{"compound": "Sr2CuSi", "space_group": "R3m", "method": "r2SCAN+rVV10", "calculated energy gap [eV]": 0.00}
{"compound": "PdAg2O3", "space_group": "Cm", "method": "r²SCAN", "calculated energy gap [eV]": 0.54}
{"compound": "Co2FeB3", "space_group": "Cmcm", "method": "r²SCAN", "calculated energy gap [eV]": 0.00}
{"compound": "AlZn2BiTe2", "space_group": "P3m1", "method": "G0W0 with spin-orbit coupling", "calculated energy gap [eV]": 0.83}
{"compound": "Al4Na4Si19", "space_group": "I-43m", "method": "HSE", "calculated energy gap [eV]": 0.85}
{"compound": "SbO2", "space_group": "Pna21", "method": "HSE", "calculated energy gap [eV]": 3.29, "experiment": "band gap 3.26 eV (powder, UV-vis absorption at room temperature)"}
{"compound": "Ga2Hg3Cu2S2Cl6", "space_group": "P-1", "method": "HSEsol", "calculated energy gap [eV]": 2.56}
{"compound": "Be6SiO8", "space_group": "P-42m", "method": "HSE", "calculated energy gap [eV]": 8.52}